Computed values

* Ba3TiNb4O15 (Pc): r2SCAN meta-GGA calculated least direct gap 3.18 eV
* ZnBe3Te4 (I-42m): HSE06 hybrid DFT calculated least direct gap 2.72 eV
* chalcopyrite BeGeP2: r²SCANh calculated least direct gap 2.00 eV, calculated band gap with spin-orbit coupling 1.61 eV, density 3.43 g/cm³, energy above competing phases -42 meV/atom
* ZrSnSe4 (Imm2): HSE06 hybrid DFT calculated least direct gap 1.21 eV
* AlN (F-43m): HSE06 hybrid DFT calculated least direct gap 5.58 eV, density 3.27 g/cm³, energy above competing phases 26 meV/atom; vs measured: AlN (F-43m): smallest direct gap = 5.93 eV (film, spectroscopic ellipsometry); AlN (P63mc): density = 3.3 g/cm³ (ceramic, AlN > 97%)
* CaYO2(O2) (Cm): HSE06 hybrid DFT calculated least direct gap 2.30 eV
* GePN3 (P2_1): HSE06 hybrid DFT calculated least direct gap 5.52 eV, density 4.04 g/cm³, energy above competing phases 29 meV/atom
* Mg2CdZn2Te5 (I-4m2): HSE06 hybrid DFT calculated least direct gap 2.33 eV
* Bi2ScS4Cl (C2/m): HSE06 hybrid DFT calculated least direct gap 2.82 eV
* BiSc3S6 (Fdd2): HSE06 hybrid DFT calculated least direct gap 2.46 eV
* Li7SbO6 (R3): r²SCANh calculated least direct gap 5.71 eV, density 3.48 g/cm³, energy above competing phases 24 meV/atom
* GeSi3 (P-4m2): HSE06 hybrid DFT calculated least direct gap 1.20 eV, calculated band gap with spin-orbit coupling 0.88 eV
* La2Ti2O7 (P2_1): HSE06 hybrid DFT calculated least direct gap 4.59 eV, calculated band gap with spin-orbit coupling 4.56 eV, density 5.79 g/cm³, energy above competing phases -19 meV/atom; vs measured: optical gap = 4.0 eV, band gap = 3.8 eV (monoclinic perovskite), density = 5.6 g/cm³
* Cd5Se4S (Imm2): HSE06 hybrid DFT calculated least direct gap 1.58 eV
* NaYP4O12 (C2/c): HSE06 hybrid DFT calculated least direct gap 7.37 eV
* CaZn2As2 (P-3m1): r²SCAN+rVV10 calculated least direct gap 0.89 eV